First-principles data

alpha-GaLiO2 (space group R-3m, No. 166), -1% strain applied along the [0001] axis / PBE0@PBE / calculated Eg (direct) 6.612 eV [experiment: unstrained GaLiO2 (Pna21): band gap = 5.6 eV (powder, optical band gap)]
ordered Cd0.5Zn0.5S0.5Se0.5 (space group P3m1, No. 156), (0001)-plane biaxial strain: +2.4% / HSE06@PBE / calculated Eg (direct) 1.971 eV [experiment: Cd0.5Zn0.5S0.5Se0.5 (wurtzite, P63mc): band gap = 2.45 eV (film, 300 K, optical transmission)]
AgSbHf2O6 (space group R3), on the lattice of AgSbTi2O6 / TPSS / calculated Eg (direct) 2.812 eV
InTlS2-III, (11-20)-plane biaxial strain: +2% / B3LYP / calculated Eg (direct) 2.413 eV [experiment: unstrained InTlS2 (layered, C2/c): smallest direct gap = 2.58 eV (10 K, absorption and reflection spectroscopy)]
ordered Ge1.5Si1.5N4 (space group Pm, No. 6) / WC / calculated Eg (direct) 3.355 eV
ordered Sn0.5Ge0.5As2Se4, two-dimensional crystal / hybrid DFT (HSE06) (remark: doubtful: the step to a band edge, which was taken from another method's bands, may not hold here) / calculated Eg (direct) 0.467 eV
ScGaLu2O6 (space group P-6m2, No. 187) / r2SCANh / calculated Eg (direct) 4.430 eV
PbLi4Se2I2 (space group P4/mmm, No. 123) / DFT-PBEsol / calculated Eg (direct) 0.789 eV
ordered Sn0.2Si0.8C (space group Imm2, No. 44), (001)-plane biaxial strain: +0.5% / HSE06@PBE / calculated Eg (direct) 1.835 eV
ordered AlP0.75As0.25 (space group Amm2, No. 38), (001) in-plane biaxial strain of -3.6%, no out-of-plane cell relaxation / PBE0@PBE / calculated Eg (direct) 2.648 eV
LaSbSc2O6 (space group R32, No. 155) / DFT-PBEsol / calculated Eg (direct) 1.112 eV
ScLuSi2O7 (space group C2, No. 5), (001)-plane biaxial strain: -3% / vdW-DF-cx / calculated Eg (direct) 4.920 eV
2H-CuInO2 (space group P63/mmc), -2% biaxial strain in the (0001) plane / DFT-PBEsol / calculated Eg (direct) 0.756 eV
ordered Hf0.5Zr0.5O2 (space group P-4m2, No. 115) / GW (G₀W₀@LDA) / calculated Eg (direct) 6.217 eV
wurtzite ZnS / DFT-PBE / calculated Eg (direct) 2.075 eV [experiment: band gap = 3.91 eV (2H, 2 K, gap at Gamma)]
ordered Mg0.5Zn0.5Si0.5Ge0.5O3 (space group R3, No. 146), +0.5% strain applied along the [0001] axis / RPBE / calculated Eg (direct) 3.579 eV